With DFT-PBEsol, we obtain for a neutral Pt-on-Ga antisite (site 2 of 3) in Ba2Pt3PdGa4 [C222] (30-atom cell, from the pure elements) a formation energy of 0.71 eV. With hybrid DFT (HSE06), we obtain for a neutral V<sub>Ga</sub> center (site 2 of 2) in orthorhombic ordered In<sub>0.4</sub>Ga<sub>0.6</sub>N [Imm2] (30 atoms per supercell) a calculated widest gap near the Fermi level of 1.153 eV, a calculated gap between filled and empty levels of 1.153 eV, a net spin moment of the cell of 3 μB and a largest spin moment on one atom of 0.687 μB. Experimentally, In0.4Ga0.6N (alloy, P63mc) has a band gap of 2.05 eV (film, optical transmission).